First-principles data

W2MoSi6 [C222, No. 21]
functional: r2SCAN meta-GGA
lattice parameter a: 4.582 Å
cell length b: 7.942 Å
c: 6.600 Å
crystal density: 8.742 g/cm³
mean NN distance: 2.559 Å
distance from molybdenum to the closest atom in its first coordination shell: 2.568 Å

gamma-InSe
functional: PBE+D3(BJ)
lattice parameter a: 4.037 Å
c: 24.90 Å
crystal density: 5.492 g/cm³
mean NN distance: 2.661 Å
experimental value: a = 4.002, c = 24.961 Å (γ, single crystal), density 5.53 g/cm³ (rhombohedral)

Ga4AlAs3Sb2 [Cm], -0.8% biaxial strain in the (001) plane
functional: DFT (PBE)
lattice parameter a: 13.80 Å
cell length b: 4.166 Å
c: 10.28 Å
crystal density: 4.978 g/cm³
mean NN distance: 2.518 Å
distance from aluminum to the closest atom in its first coordination shell: 2.485 Å

WTeMo2O12 [I4mm, No. 107], +3% (001) biaxial strain
functional: DFT (PBE)
lattice parameter a: 7.835 Å
c: 7.717 Å
crystal density: 4.875 g/cm³
mean NN distance: 1.893 Å
distance from tellurium to the closest atom in its first coordination shell: 1.936 Å
maximum distance from Te to its first-shell neighbors: 1.976 Å

Au2In [P6_3/mmc, No. 194], pressurized to 15 GPa
functional: r2SCAN meta-GGA
lattice parameter a: 4.634 Å
c: 5.586 Å
crystal density: 16.27 g/cm³
mean NN distance: 2.715 Å
distance from indium to the closest atom in its first coordination shell: 2.675 Å
maximum distance from In to its first-shell neighbors: 3.018 Å

SiO2 [P6322]
functional: DFT (PBE)
lattice parameter a: 5.101 Å
c: 8.629 Å
crystal density: 2.053 g/cm³
mean NN distance: 1.620 Å
smallest separation between any silicon atom and another atom: 1.615 Å
experimental value: a = 5.01 Å (β-tridymite (intermediate)); SiO2 (amorphous, fused quartz glass): density 2.2 g/cm³ (293 K)

Heusler Cu2CoSn, pressurized to 2 GPa
functional: r2SCAN meta-GGA
remark: doubtful: the run may have ended in a false, metastable or unconverged electronic or spin state
lattice parameter a: 5.995 Å
crystal density: 9.396 g/cm³
mean NN distance: 2.596 Å
distance from copper to the closest atom in its first coordination shell: 2.596 Å
maximum distance from Cu to its first-shell neighbors: 2.596 Å
experimental value: Cu2CoSn (Cu2AlMn type (L21), Fm-3m) at ambient pressure: a = 5.98 Å

Mo3WS8 [Pmm2, No. 25], -0.8% (010) biaxial strain
functional: PBE+D3(BJ)
lattice parameter a: 3.125 Å
cell length b: 12.12 Å
c: 5.412 Å
crystal density: 5.900 g/cm³
mean NN distance: 2.395 Å
distance from molybdenum to the closest atom in its first coordination shell: 2.394 Å

HfSn3Se8 [P-3m1, No. 164], -3.6% (0001) biaxial strain
functional: PBE+D3(BJ)
lattice parameter a: 7.362 Å
c: 6.223 Å
crystal density: 6.630 g/cm³
mean NN distance: 2.669 Å
distance from tin to the closest atom in its first coordination shell: 2.677 Å
maximum distance from Sn to its first-shell neighbors: 2.711 Å

Ta2O5 [Pmm2, No. 25]
functional: DFT (PBEsol)
lattice parameter a: 3.834 Å
cell length b: 7.310 Å
c: 6.188 Å
crystal density: 8.461 g/cm³
mean NN distance: 1.934 Å
distance from tantalum to the closest atom in its first coordination shell: 1.921 Å
experimental value: Ta2O5 (orthorhombic): density 8 g/cm³

HfGeTiSiO8 [I-4m2, No. 119], pressurized to 5 GPa
functional: DFT (PBEsol)
lattice parameter a: 6.423 Å
c: 6.143 Å
crystal density: 5.963 g/cm³
mean NN distance: 1.764 Å
distance from titanium to the closest atom in its first coordination shell: 1.774 Å
maximum distance from Ti to its first-shell neighbors: 1.774 Å

GeSb2Te4 [I-4m2, No. 119]
functional: DFT (PBE)
lattice parameter a: 6.102 Å
c: 12.10 Å
crystal density: 6.095 g/cm³
mean NN distance: 3.021 Å
experimental value: GeSb2Te4 (stable, layered, R-3m): density 6.467 g/cm³ (calculated from lattice parameters)

WMoTe4 [P-6m2, No. 187], pressurized to 4 GPa
functional: rev-vdW-DF2
lattice parameter a: 3.487 Å
c: 13.51 Å
crystal density: 9.224 g/cm³
mean NN distance: 2.721 Å
distance from tungsten to the closest atom in its first coordination shell: 2.725 Å
maximum distance from W to its first-shell neighbors: 2.725 Å

Bi8Te9 [R-3m, No. 166]
functional: PBE+D3(BJ)
lattice parameter a: 4.411 Å
c: 102.1 Å
crystal density: 8.167 g/cm³
mean NN distance: 3.101 Å
distance from bismuth to the closest atom in its first coordination shell: 3.053 Å
maximum distance from Bi to its first-shell neighbors: 3.250 Å
experimental value: a = 4.425 Å (powder XRD)

AgIn2Sn2 [Fmm2, No. 42], pressurized to 1 GPa
functional: DFT (PBEsol)
lattice parameter a: 3.536 Å
cell length b: 5.281 Å
c: 25.27 Å
crystal density: 8.094 g/cm³
mean NN distance: 2.988 Å
distance from silver to the closest atom in its first coordination shell: 2.850 Å

VHfSSe3 [P3m1], no spin
functional: PBE+D3(BJ)
lattice parameter a: 3.487 Å
c: 11.81 Å
crystal density: 6.656 g/cm³
mean NN distance: 2.530 Å

KPb2PCl2 [P-6m2, No. 187], pressurized to 6 GPa
functional: DFT (PBEsol)
lattice parameter a: 3.898 Å
c: 11.26 Å
crystal density: 6.221 g/cm³
mean NN distance: 2.867 Å
distance from chlorine to the closest atom in its first coordination shell: 2.920 Å
maximum distance from Cl to its first-shell neighbors: 3.066 Å

PbAs2S4 [Pnma], +0.75% biaxial strain in the (010) plane
functional: DFT (PBE)
lattice parameter a: 9.538 Å
cell length b: 3.751 Å
c: 18.67 Å
crystal density: 4.825 g/cm³
mean NN distance: 2.422 Å
distance from sulfur to the closest atom in its first coordination shell: 2.282 Å
experimental value: PbAs2S4 (Pnma): a = 7.89, b = 4.19, c = 19.62 Å (diffraction, on the paper's own axes); unstrained PbAs2S4 (sartorite, P21/c): density 5.05 g/cm³

Na2MnNiO4 [I-4m2, No. 119]
functional: DFT (PBEsol)
lattice parameter a: 4.287 Å
c: 8.521 Å
crystal density: 4.742 g/cm³
mean NN distance: 1.935 Å
distance from nickel to the closest atom in its first coordination shell: 1.869 Å
maximum distance from Ni to its first-shell neighbors: 1.869 Å

Ti3Ta2NbC6 [P3m1, No. 156], +1.6% (0001) biaxial strain
functional: DFT (PBEsol)
lattice parameter a: 3.146 Å
c: 14.97 Å
crystal density: 8.674 g/cm³
mean NN distance: 2.197 Å
distance from niobium to the closest atom in its first coordination shell: 2.216 Å
maximum distance from Nb to its first-shell neighbors: 2.221 Å

Nb3Sb [Pm-3n]
functional: DFT (PBEsol)
lattice parameter a: 5.235 Å
crystal density: 9.272 g/cm³
mean NN distance: 2.695 Å
distance from niobium to the closest atom in its first coordination shell: 2.617 Å
maximum distance from Nb to its first-shell neighbors: 3.206 Å
experimental value: a = 5.26 Å (powder), density 9.126 g/cm³ (β-W)

NbMoPt2 [Pm], -1% biaxial strain in the (001) plane
functional: r2SCAN meta-GGA
lattice parameter a: 5.583 Å
cell length b: 4.509 Å
c: 5.705 Å
crystal density: 15.36 g/cm³
mean NN distance: 2.751 Å
distance from niobium to the closest atom in its first coordination shell: 2.735 Å

Ge5Si7 [Cm, No. 8]
functional: DFT (PBEsol)
lattice parameter a: 20.33 Å
cell length b: 3.919 Å
c: 6.777 Å
crystal density: 3.651 g/cm³
mean NN distance: 2.377 Å
β (conventional cell): 109.5 °

WMoS2Te2 [P-6m2, No. 187], pressurized to 6 GPa
functional: PBE+D3(BJ)
lattice parameter a: 3.246 Å
c: 12.39 Å
crystal density: 8.797 g/cm³
mean NN distance: 2.545 Å

CdZnSSe [R3m, No. 160]
functional: DFT (PBEsol)
lattice parameter a: 4.051 Å
c: 19.89 Å
crystal density: 5.088 g/cm³
mean NN distance: 2.400 Å

KNbS3 [R3m], -1.5% uniaxial strain along [0001]
functional: DFT (PBE)
lattice parameter a: 6.947 Å
c: 8.574 Å
crystal density: 3.172 g/cm³
mean NN distance: 2.507 Å
distance from sulfur to the closest atom in its first coordination shell: 2.280 Å
maximum distance from S to its first-shell neighbors: 2.280 Å

BaEuNi4P4 [C2/m, No. 12], +1.2% (100) biaxial strain
functional: DFT (PBEsol)
lattice parameter a: 11.48 Å
cell length b: 3.909 Å
c: 7.839 Å
crystal density: 6.501 g/cm³
mean NN distance: 2.406 Å
distance from phosphorus to the closest atom in its first coordination shell: 2.195 Å

RuMo2Si6 [P-3m1, No. 164]
functional: r2SCAN meta-GGA
lattice parameter a: 3.660 Å
c: 11.88 Å
crystal density: 5.563 g/cm³
mean NN distance: 2.458 Å

Cd5HgZn2Se8 [P3m1, No. 156], uniaxially strained by -2% along [0001]
functional: DFT (PBE)
lattice parameter a: 4.330 Å
c: 27.77 Å
crystal density: 5.619 g/cm³
mean NN distance: 2.610 Å
distance from cadmium to the closest atom in its first coordination shell: 2.656 Å
maximum distance from Cd to its first-shell neighbors: 2.671 Å

Fe2Pt3Ni3 [P4mm, No. 99], -2% (001) biaxial strain
functional: DFT (PBEsol)
lattice parameter a: 3.671 Å
c: 7.351 Å
crystal density: 14.64 g/cm³
mean NN distance: 2.518 Å
distance from nickel to the closest atom in its first coordination shell: 2.455 Å
maximum distance from Ni to its first-shell neighbors: 2.612 Å

Hf2NbCr2C5 [R3m, No. 160], spin-paired calculation
functional: DFT (PBE)
lattice parameter a: 3.160 Å
c: 36.71 Å
crystal density: 9.632 g/cm³
mean NN distance: 2.176 Å

hcp Co [P6_3/mmc, No. 194], +1.6% (0001) biaxial strain
functional: DFT (PBEsol)
lattice parameter a: 2.494 Å
c: 3.938 Å
crystal density: 9.229 g/cm³
mean NN distance: 2.439 Å
distance from cobalt to the closest atom in its first coordination shell: 2.439 Å
maximum distance from Co to its first-shell neighbors: 2.494 Å
experimental value: unstrained Co (P63/mmc): a = 2.507, c = 4.069 Å (293 K); unstrained Co (α, hexagonal, P63/mmc): density 8.85 g/cm³ (293 K)